First-principles data

Q: What does DFT-r2SCAN give for Ge₃CO₈ in Cmmm (remark: doubtful: it includes the strain energy of another functional's geometry)?
A: The ΔE_f is -1.1 eV per atom.

When HfSiO4 (I41/amd) is measured, the formation enthalpy is -2050 kJ/mol, or -3.542 eV/atom (powder, 298 K, drop solution calorimetry).
Task: estimate the DFT-PBEsol result for HfSiO₄ in I4̄m2.
Answer: ΔE_f -2.9 eV per atom

Task: estimate the r2SCAN+rVV10 result for PbZn5S2Se4 in Cm (remark: doubtful: it includes the strain energy of another functional's geometry).
Answer: ΔE_f -0.8 eV per atom

Q: What does DFT-r2SCAN give for TaBiPb₂O₆ in P4/mmm (remark: doubtful: it includes the strain energy of another functional's geometry)?
A: The ΔE_f is -1.7 eV per atom.

Task: estimate the DFT (LDA) result for ReMoS₂Se₂ in P3m1.
Answer: ΔE_f -0.7 eV per atom

Task: estimate the rev-vdW-DF2 result for ZnMgTe₂ in Amm2.
Answer: ΔE_f -0.4 eV per atom

Q: What does rev-vdW-DF2 give for Ta₃WSe₆Te₂ in P3m1?
A: The ΔE_f is -0.6 eV per atom.

Task: estimate the DFT-PBEsol result for CdSTe₄ in Pmn2₁.
Answer: ΔE_f 0.1 eV per atom

Task: estimate the PBE+D3 result for MgSbSe₃ in R3̄.
Answer: ΔE_f -0.5 eV per atom

Q: What does DFT (LDA) give for Zn₂SiGeN₄ in Pc (remark: doubtful: it includes the strain energy of another functional's geometry)?
A: The ΔE_f is -0.9 eV per atom.

Q: What does DFT-PBE give for DyNiGa4 in Cmcm?
A: The ΔE_f is -0.5 eV per atom.

Task: estimate the LAK result for NiCo₂FeB₂ in Cm (remark: doubtful: it includes the strain energy of another functional's geometry).
Answer: ΔE_f -0.1 eV per atom

Q: What does MACE-MPA-0 (machine-learned potential) give for La2YAl3O9 in Cmmm?
A: The ΔE_f is -3.4 eV per atom.

Task: estimate the DFT-PBEsol result for Pt₂Pd in P6₃/mmc.
Answer: ΔE_f 0.2 eV per atom

Q: What does DFT-PBEsol give for VNa₂NO₆ in R32?
A: The ΔE_f is -1.4 eV per atom.

When ZnSiO3 (phase not stated) is measured, the formation enthalpy is -1260 kJ/mol (298 K).
Task: estimate the DFT-PBE result for ZnSiO₃ in Pmn2₁.
Answer: ΔE_f -2.1 eV per atom